First-principles data

Compound; Symmetry; Case; Method; Theoretical smallest direct gap [eV]; experiment
ScInSe3; P3m1; -; DFT-HSE06; 1.808; -
(010) InGaN2 surface; Pmc21; 17.7 Å thick; HSE06@PBE; 1.293; In0.5Ga0.5N (alloy, wurtzite, P63mc): band gap = 1.75 eV (film, 295 K, optical absorption)
(010) Al3AsSb2 surface; Imm2; 12.7 Å thick; PBE0@PBE; 2.259; -
(101) NaGaSe2 surface; I4/mcm; 4.9 Å thick; PBE0@PBE; 3.438; -
Ge2SSe; Pmc21; freestanding sheet, layer count 1; rev-vdW-DF2; 1.382; bulk Ge2SSe (alloy, Pnma): smallest direct gap = 1.38 eV (polarised absorption and photoreflectance)
TiSnS4; Cm; sheet, 1 layer; r²SCAN+rVV10; 0.976; -
SnSSe; C2/m; -; HSE06@PBE; 1.703; -
CaH2O2; P-3m1; freestanding sheet, layer count 1; HSE06@PBE; 5.376; -